{"formula": "Rb2NaTlF6", "sg": "Fm-3m", "xc": "r2SCAN meta-GGA", "density [g/cm³]": 5.01, "energy above competing phases [meV/atom]": -26, "cohesive energy [eV/atom]": 3.67}
{"formula": "CeMg8Zr", "sg": "P-6m2", "xc": "DFT (PBE)", "energy of formation [eV per atom]": 0.0}
{"formula": "SrAs2O6", "sg": "P-31m", "xc": "HSE06 hybrid DFT", "theoretical band gap [eV]": 5.6}
{"formula": "YAg2BiSe4", "sg": "R-3m", "xc": "HSE06 with spin-orbit coupling", "excess of the least direct gap over the band gap by HSE06 with spin-orbit coupling [eV]": 0.38, "narrowing of HSE06's band gap by spin-orbit coupling [eV]": 0.45}
{"formula": "Mn2FeCl6", "sg": "Pnnm", "xc": "r²SCAN+U", "largest altermagnetic splitting [eV]": 0.47, "mean altermagnetic splitting [eV]": 0.091, "lead of the best altermagnetic order over the best other [meV per magnetic atom]": 9.7}
{"formula": "Li2CuN", "sg": "Pbcm", "xc": "HSE06 hybrid DFT", "energy of formation [eV per atom]": -0.3}
{"formula": "KSiO2(OH)", "sg": "P21", "xc": "r²SCAN+rVV10", "volume [Å³ per atom]": 13, "experiment": "KSiO2(OH) (Cmce): volume = 13.10 Å³/atom (diffraction)"}
{"formula": "CaTa2O6", "sg": "R32", "xc": "HSE06 hybrid DFT", "theoretical least direct gap [eV]": 4.15}
{"formula": "spinel ZnGa2O4", "xc": "DFT (PBE)", "density [g/cm³]": 5.92, "energy above competing phases [meV/atom]": -45, "cohesive energy [eV/atom]": 4.45, "experiment": "density = 6.1544 g/cm³"}
{"formula": "AlOCl", "sg": "Pmmn", "xc": "r²SCAN+D4", "density [g/cm³]": 2.93, "energy above competing phases [meV/atom]": 6, "experiment": "density = 2.6 g/cm³ (powder, X-ray density, X-ray diffraction)"}
{"formula": "LaZnSn", "sg": "P-6m2", "case": "compare: structure", "xc": "RPBE", "volume in RPBE [Å³ per atom]": 27.52, "formation energy in RPBE [eV per atom]": -0.620}
{"formula": "Sr2GeS4", "sg": "P21", "xc": "HSE06 hybrid DFT", "theoretical band gap [eV]": 3.6}